Simulation summary

Formula  Space group  System  Method  Remark  Result  measured
GaAlO3  R32  R32 order with 71% unlike pairs  PBEsol  -  volume 9.2 Å3/atom  -
ZrMnO2Br2  Pmm2  -  vdW-DF-cx  -  calculated band gap 1.43 eV  -
WIn2B2  Imm2  -  PBEsol  -  longest B–X distance (X = first-shell neighbor) 1.718 Å  -
CoZrSb  F-43m  lattice parameters set to ZrCoBi values  PBE  without LO-TO splitting  ω_max(Γ) 202 cm^-1  -
ordered Hf0.5Zr0.5O2  P-4m2  -  BLYP  -  formation energy -3.63 eV/atom  -
SnSe2  Fd-3m  -  PBE  -  volume 28.2 Å3/atom  SnSe2 (P-3m1): volume 25.73 Å³/atom (diffraction)
MgCaS2  P4/mmm  -  PBEsol  without LO-TO splitting  ω_max(Γ) 322 cm^-1  -
CaPb2Zr3O9  P4mm  -1% biaxial strain in the (001) plane  HSE06  -  calculated band gap 3.69 eV  -
AsSbSTe2  -  2D sheet, biaxial in-plane strain ε = -1.5%  HSE06@PBE  -  calculated smallest valence-to-conduction band gap at the same k-point 1.562 eV  -
Na3HF2  C2/m  +1.6% uniaxial strain along [100], other dimensions held  PET-OMAD-S (machine-learned potential)  -  E(ε) − E(0) 0.724 meV per atom; tension-positive uniaxial stress 1.107 GPa  -
InAgCs4H8  Cmmm  -  PET-OMAD-S (machine-learned potential)  without LO-TO splitting  ω_max(Γ) 1584 cm^-1  -
Al2InSb3  P3m1  -  B3PW91  -  calculated band gap 1.78 eV  -
ordered GaP0.5As0.5  P3m1  -  PBE+D3  -  calculated band gap 0.78 eV  GaP0.5As0.5 (alloy, F-43m): band gap 2.0 eV (300 K)
chalcopyrite GaCuSe2  -  +1% [110] uniaxial strain, lateral dimensions fixed  MACE-MPA-0 (machine-learned potential)  -  E(ε) − E(0) 0.702 meV per atom; tension-positive uniaxial stress 0.982 GPa  -
CrZrCSi  R3m  -  PET-OMat-S (machine-learned potential)  -  volume 13.6 Å3/atom  -
TaYO4  P-4m2  -  LDA  without LO-TO splitting  ω_max(Γ) 682 cm^-1  TaYO4 (M fergusonite (monoclinic)): highest zone-centre phonon 825 cm⁻¹ (Raman-active modes only, Raman spectroscopy)
pre-perovskite PbTiO3  I4/m  +2% uniaxial strain along [001]  LDA  -  electron band mass 1.03 m_0  -
Na2FeO4  Cmcm  -2.4% biaxial strain in the (001) plane  HSE06  -  largest local spin magnetic moment μ_spin 1.487 μ_B  -
Ag5CuSn2  Pm  +2% uniaxial strain along [010], other dimensions held  r2SCAN  -  calculated band gap 0.00 eV  -
CaPbTi2O6  P4/mmm  at 8 GPa  PBE  -  calculated smallest valence-to-conduction band gap at the same k-point 1.556 eV  -
WSeO6  P4mm  -  PBEsol  doubtful: the gap is so narrow that the bands may be inverted  electron band mass 0.73 m_0  -
TiVO4  Pc  +1% uniaxial strain along [001]  PBE  -  D(E) averaged from about 0.4 eV below to about 0.4 eV above EF 0.345 states/eV per atom; spin polarization ratio near the Fermi energy 89.98 %; largest local spin magnetic moment μ_spin 0.751 μ_B; E(ε) − E(0) 0.609 meV per atom; tension-positive uniaxial stress 1.990 GPa  -
ZnCoPb2S4  P4/mmm  at a pressure of 2 GPa  BLYP  -  D(E) averaged from about 0.2 eV below to about 0.2 eV above EF 0.546 states/eV per atom; spin polarization ratio near the Fermi energy -71.63 %; largest local spin magnetic moment μ_spin 1.239 μ_B  -
FeCu2GeS4  I-42m  -  PBE  -  D(E) averaged from about 0.2 eV below to about 0.2 eV above EF 0.270 states/eV per atom; spin polarization ratio near the Fermi energy -39.72 %; largest local spin magnetic moment μ_spin 2.888 μ_B  ordered moment 3.5 μB (for Fe, give or take 0.3, at 4.2 K, by neutron diffraction, on a powder)